1. Zr2As (space group I4/mmm), at 16 GPa: DFT (r2SCAN) DOS within ~0.2 eV of E_F 0.500 states/eV per atom
2. PbGe3Si (space group Imm2): mBEEF DOS within ~0.2 eV of E_F 0.059 states/eV per atom
3. Mg2BiAsO6 (space group Cmcm): DFT-PBEsol volume per atom 13.1 A^3/atom
4. hafnium digermanide (space group Fddd): GAM volume per atom 17.1 A^3/atom; vs experiment: HfGe2 (Cmcm): volume 18.03 Å³/atom (diffraction)
5. In2AlGaAs2Sb2 (space group Pm): PET-OMat-S (machine-learned potential) volume per atom 29.7 A^3/atom
6. AgAlGeSe2S2 (space group C2): DFT-PBEsol electron effective mass 0.22 m₀
7. CaSnTe2 (space group P4/mmm): DFT-PBEsol compression modulus 45 GPa
8. LaMo2Si2C (space group P4/mmm): DFT (LDA) lowest zone-center optical phonon frequency (negative if imaginary) 129.6 cm-1
9. FrKAg2Te2 (space group P-3m1): DFT (r2SCAN) lowest zone-center optical phonon frequency (negative if imaginary) 36.18 cm-1
10. HgZn2SeTe2 (space group Imm2), +1% strain applied along the [010] axis: DFT-PBEsol volume per atom 28.2 A^3/atom
11. BaSr2Ca2O5 (space group C2/m): SevenNet-0 (machine-learned potential) ΔE_f -2.76 eV atom⁻¹
12. Ba2HfS4 (space group I4/mmm): DFT (r2SCAN) theoretical band gap E_g 0.94 eV
13. Pt5Li (space group C2/m): MACE-MPA-0 (machine-learned potential) compression modulus 193 GPa
14. Be2CuGaSe4 (space group I-42m): DFT-PBEsol (remark: doubtful) electron effective mass 0.18 m₀
15. Mg2ZnO3 (space group I4/mmm), +0.8% strain applied along the [001] axis: WC theoretical minimum direct band gap 3.339 eV
16. RbIn2BiI6 (space group R3): DFT (r2SCAN) theoretical minimum direct band gap 1.982 eV
17. titania (space group Pmmn): DFT (r2SCAN) static dielectric constant 28.1; vs experiment: TiO2 (rutile, P42/mnm): static permittivity 96 (293 K, at 3 GHz)
18. SnSi6C (space group P-42m), +2.4% equibiaxial strain in (001), other strain components zero: DFT (r2SCAN) average distance from each atom to its closest neighbor 2.202 Å, minimum distance from Sn to its nearest neighbors 2.532 Å, maximum distance from Sn to its first-shell neighbors 2.532 Å
19. Mo4Pt3Ir (space group Cmm2): vdW-DF-cx (remark: doubtful: it includes the strain energy of another functional's geometry) ΔE_f -0.36 eV atom⁻¹
20. Pt8Ag (space group I4/mmm): DFT-PBEsol DOS within ~0.2 eV of E_F 1.492 states/eV per atom, modulus of rigidity (Hill average) 75.34 GPa, aggregate Young's modulus Y (VRH) 206.6 GPa, elastic tensor component C11 379.6 GPa, elastic tensor component C12 189.8 GPa, elastic tensor component C13 230.3 GPa
21. ScNiC2 (space group P4/nmm): OFR2 DOS within ~0.2 eV of E_F 0.411 states/eV per atom
22. Ti4Nb3MoN4 (space group I4mm): DFT-PBEsol transverse sound velocity v_t of the polycrystalline aggregate 3.406 km/s, Debye temperature from elastic constants 493.9 K
23. tetragonal potassium hydrogen fluoride: DFT-PBEsol electron effective mass 0.56 m₀
24. Mg2Hg2SSe3 (space group P3m1): GLLB-SC electron effective mass 0.10 m₀